Computed values

## TaTiC2 in P4/mmm, tetragonal
PBE results
mean atomic volume: 11 A^3/atom

## Sr2ZrRuO6 in C2/m, -1.5% uniaxial strain along [100]
MACE-MPA-0 (machine-learned potential) results
mean atomic volume: 13 A^3/atom

## Bi-V
MS2 results
mean atomic volume: 30 A^3/atom
measured: Bi (R-3m): volume 34.99 Å³/atom (4 K, diffraction)

## Tc in Im-3m, cubic
PBE results
mean atomic volume: 15 A^3/atom
measured: Tc (P63/mmc): volume 14.30 Å³/atom (diffraction)

## AgAl in R-3m, rhombohedral, under uniaxial strain of +1.6% in the [0001] direction
SevenNet-0 (machine-learned potential) results
mean atomic volume: 17 A^3/atom

## 3C-SiC in F-43m, +2% biaxial strain in the (001) plane
PET-OMat-S (machine-learned potential) results
mean atomic volume: 11 A^3/atom
measured: unstrained SiC (F-43m): volume 10.35 Å³/atom (diffraction)

## MoSb in P6_3/mmc, hexagonal
LDA results
mean atomic volume: 21 A^3/atom

## WTiO4 in I-4m2
PBEsol+U results
mean atomic volume: 11 A^3/atom

## Cu3CS in Pmmm
PET-OMAD-S (machine-learned potential) results
mean atomic volume: 12 A^3/atom

## ZrTa2C3 in P21/m, +0.5% uniaxial strain along [001]
PBEsol results
mean atomic volume: 11 A^3/atom

## Hf2ZrSSe5 in P3m1, trigonal, -0.8% biaxial strain parallel to (0001)
MACE-MPA-0+D3(BJ) (machine-learned potential) results
mean atomic volume: 24 A^3/atom

## Ge2Si3 in Imm2, +1% uniaxial strain along [001]
Tersoff (force field) results
mean atomic volume: 21 A^3/atom